{"compound": "AlLuO6W", "space_group": "P312", "system": "on the lattice of LaAlWO6", "method": "DFT-r2SCAN", "⟨d_NN⟩ [Å]": 1.990, "mean distance between the lutetium site and the 6 closest atoms [Å]": 2.378}
{"compound": "Ca4IrN4Rh2Ru", "space_group": "Fmmm", "method": "optB88-vdW", "DOS within ~0.4 eV of E_F [states/eV per atom]": 0.466}
{"compound": "C5Ta6", "space_group": "C2/m", "system": "+1% biaxial strain in the (001) plane", "method": "DFT-r2SCAN", "distance from carbon to the furthest atom in its first coordination sphere [Å]": 2.265, "lattice strain Δd/d_0 of the (001) planes [%]": -0.704}
{"compound": "Hf4VRu", "space_group": "P4/mmm", "method": "r²SCAN+SOC", "remark": "not the ground state", "magnetic moment per atom [μB/atom]": 0.60}
{"compound": "AsZr", "space_group": "R3m", "method": "LAK", "V/N [Å3/atom]": 21.1, "measured": "AsZr (P63/mmc): volume 20.16 Å³/atom (diffraction)"}
{"compound": "GaS", "space_group": "R-3m", "system": "-1% uniaxial strain along [0001]", "method": "GW (G0W0 from HSE06)", "calculated E_g^dir [eV]": 3.112, "measured": "GaS (3-layer polytype, R-3m): band gap 2.55 eV (film, room-temperature photoluminescence)"}
{"compound": "FLaSe", "space_group": "P-6m2", "method": "DFT-PBEsol", "calculated band gap [eV]": 1.18, "measured": "FLaSe (P4/nmm): band gap 2.2 eV"}
{"compound": "Ge2NbV2Zr", "space_group": "P4mm", "method": "r²SCAN+SOC", "DOS within ~0.2 eV of E_F [states/eV per atom]": 0.398}
{"compound": "Ti6Ga2C", "space_group": "P4/mmm", "system": "+2% uniaxial strain along [001], other dimensions held", "method": "DFT (LDA)", "DOS within ~0.2 eV of E_F [states/eV per atom]": 1.057, "E_strain [meV/atom]": 3.666, "stress along the uniaxial loading direction (positive for tension) [GPa]": 3.919}
{"compound": "AuGe2NiY", "space_group": "I-4m2", "system": "on the lattice of YCuNiGe2", "method": "DFT-PBEsol", "ρλ figure of merit for c-axis transport [10⁻¹⁶ Ω m²]": 9.086}
{"compound": "MoNiGe", "space_group": "P-6m2", "method": "DFT (LDA)", "formation energy from the elements [eV per atom]": -0.14}
{"compound": "ordered GaAs0.5Sb0.5", "space_group": "P4/nmm", "system": "on the lattice of In2AsSb", "method": "DFT-r2SCAN", "DOS within ~0.2 eV of E_F [states/eV per atom]": 0.382}
{"compound": "MgMoN2", "space_group": "P63/mmc", "system": "at 6 GPa", "method": "DFT-r2SCAN", "bulk elastic modulus [GPa]": 292}
{"compound": "C2V3Zn", "space_group": "P63/mmc", "method": "DFT-r2SCAN", "ρ_ph(300 K) in the ab plane [μΩ cm]": 31.84, "phonon-limited electrical resistivity ρ_c at 300 K [μΩ cm]": 61.40, "e-ph coupling constant": 0.330, "conduction-electron mean free path at 300 K [nm]": 4.985}
{"compound": "Ta2FeCoCu4", "space_group": "Cmmm", "method": "PET-OMat-S (machine-learned potential)", "remark": "without LO-TO splitting", "highest Γ-point phonon frequency [1/cm]": 252}
{"compound": "BRu2", "space_group": "Pnnm", "method": "r²SCAN+SOC", "DOS within ~0.4 eV of E_F [states/eV per atom]": 0.866}